Calculated properties

Ge13C (Imm2) was studied in PET-OMAD-S (machine-learned potential), where its volume equals 20.9 Å³ per atom. Within PET-OMAD-S (machine-learned potential), strontium (Sr) (Im-3m) ((111) biaxial strain, ε = -0.75%) is found to have a volume of 50.3 Å³ per atom. In the lab, unstrained Sr (Fm-3m) shows a volume of 56.32 Å³/atom (diffraction). Within r2SCAN+D3(BJ), Zr4S2Se5Te (P3m1) (remark: doubtful) is found to have a volume of 25.4 Å³ per atom. YNiCu (Pmma) (+2% biaxial strain in the (100) plane) was studied in PBEsol, where its volume equals 17.5 Å³ per atom.